DFT results

NiAs-type vanadium monotelluride (P63/mmc) by PBE → calculated band gap 0.00 eV
PdICl (P21212) by rev-vdW-DF2 → calculated band gap 0.30 eV
Lu2BeB2O7 (P-421m) by HSE06 → calculated band gap 7.12 eV
LiAuS (Cmcm) by HSE06 with spin-orbit coupling → calculated band gap 2.39 eV
CaMnO2 (Fd-3m) by r2SCAN+rVV10 → calculated band gap 2.36 eV
rhombohedral bismuth triiodide by HSE06 → calculated band gap 3.08 eV; vs experimental value: optical gap = 2.06 eV (the lowest bright exciton, at 50 K, by optical reflectance, on a single crystal)
TlMgVO4 (P63) by r2SCAN → calculated band gap 3.95 eV
Ba4FeO5 (Pmmm) by HSE06 → calculated band gap 1.52 eV